{"formula": "ZrPt2S3Se3", "sg": "Cm", "xc": "HISS+SOC", "theoretical minimum direct energy gap [eV]": 1.769}
{"formula": "B₂PAs", "sg": "P4̄m2", "case": "+1.5% shear strain between [100] and [001]", "xc": "HSE06", "theoretical minimum direct energy gap [eV]": 2.007}
{"formula": "Na3WO3F3", "sg": "R3", "case": "-1.2% uniaxial strain along [0001]", "xc": "HSE06", "theoretical minimum direct energy gap [eV]": 6.358}
{"formula": "SbSeO", "sg": "I4/mmm", "xc": "M06-SX", "theoretical minimum direct energy gap [eV]": 0.960}
{"formula": "MgCd₄Se₂Te₃", "sg": "R3m", "xc": "HSE06", "theoretical minimum direct energy gap [eV]": 1.200}
{"formula": "Y₃Sc₂AlN₆", "sg": "C2/m", "xc": "PBEsol", "theoretical minimum direct energy gap [eV]": 0.200}
{"formula": "Hg₂Zn₄S₅Se", "sg": "R3m", "case": "+2% biaxial strain in the (0001) plane, other dimensions held", "xc": "CAM-B3LYP", "theoretical minimum direct energy gap [eV]": 4.011, "strain energy per atom [meV/atom]": 8.374, "average in-plane normal stress (+ tensile, − compressive) [GPa]": 2.856}
{"formula": "CsCaCO₃F", "sg": "P6̄m2", "xc": "GW (G0W0@r²SCAN)", "theoretical minimum direct energy gap [eV]": 6.961}
{"formula": "Mg₅ZnO₆", "sg": "P3̄m1", "case": "at 5 GPa", "xc": "r2SCAN", "theoretical minimum direct energy gap [eV]": 4.488}
{"formula": "Ag3AuTeSe", "sg": "R3", "case": "+1.6% biaxial strain in the (0001) plane", "xc": "PBEsol", "theoretical minimum direct energy gap [eV]": 0.728}
{"formula": "Mg₄CdZnO₆", "sg": "P2/m", "xc": "mTASK", "theoretical minimum direct energy gap [eV]": 4.385}
{"formula": "BaSrCdMoO6", "sg": "F-43m", "xc": "LDA", "theoretical minimum direct energy gap [eV]": 2.458}
{"formula": "MgCdZn₅O₇", "sg": "R3m", "xc": "HSE06", "theoretical minimum direct energy gap [eV]": 2.026}
{"formula": "Na3InP2", "sg": "Ibam", "case": "-3% biaxial strain in the (001) plane, other dimensions held", "xc": "r2SCAN", "theoretical minimum direct energy gap [eV]": 1.498, "measured": "unstrained Na3InP2 (P21/c): band gap = 1.37 eV (powder, UV-Vis reflectance)"}
{"formula": "lanthanum indate (LaInO₃)", "sg": "P6₃/mmc", "case": "-3% uniaxial strain along [11-20]", "xc": "DD-PBE0", "theoretical minimum direct energy gap [eV]": 4.590}
{"formula": "LiTlTiF₆", "sg": "P312", "xc": "HSE06", "theoretical minimum direct energy gap [eV]": 5.345}